| compound | space group | case | experiment | theory | remark | average volume per atom [Å3/atom] |
|---|---|---|---|---|---|---|
| Ga$_{5}$B$_{3}$As$_{8}$ | R3m, #160 | - | - | DFT (PBEsol) | - | 19 |
| MnOsAl | P4/nmm | +1% uniaxial strain along [100] | - | DFT (PBEsol) | - | 12 |
| Lu$_{3}$FeSb | Pm$\bar{3}$m, #221 | - | - | DFT-LDA | - | 23 |
| Nb$_{4}$Ta$_{3}$Mo$_{2}$ | P$\bar{3}$m1, #164 | - | - | DFT (PBEsol) | - | 17 |
| HfRuVSi2 | I-4m2 | - | - | HISS | doubtful | 15 |
| Ta$_{4}$Mo$_{3}$ | R$\bar{3}$m, #166 | - | - | DFT (PBEsol) | - | 16 |
| RhSn2 | I4/mcm | -1% biaxial strain in the (001) plane | unstrained RhSn2 (I4/mcm): volume 19.37 Å³/atom (diffraction) | HISS | - | 19 |
| B2 MnRh | - | - | volume 14.20 Å³/atom (diffraction) | HSEsol | - | 14 |
| kotulskite (PdTe) | P6$_{3}$/mmc, #194 | (0001) in-plane biaxial strain of -0.5% | unstrained PdTe (P63/mmc): volume 21.17 Å³/atom (diffraction) | rev-vdW-DF2 | - | 22 |
| NaCu$_{4}$P$_{3}$ | R$\bar{3}$m, #166 | - | - | DFT-LDA | - | 15 |
| Sb$_{3}$Se$_{2}$ | R$\bar{3}$m, #166 | - | - | r2SCAN+SOC | - | 28 |
| SbB$_{3}$N$_{4}$ | P$\bar{4}$m2, #115 | - | - | optB86b-vdW | - | 8 |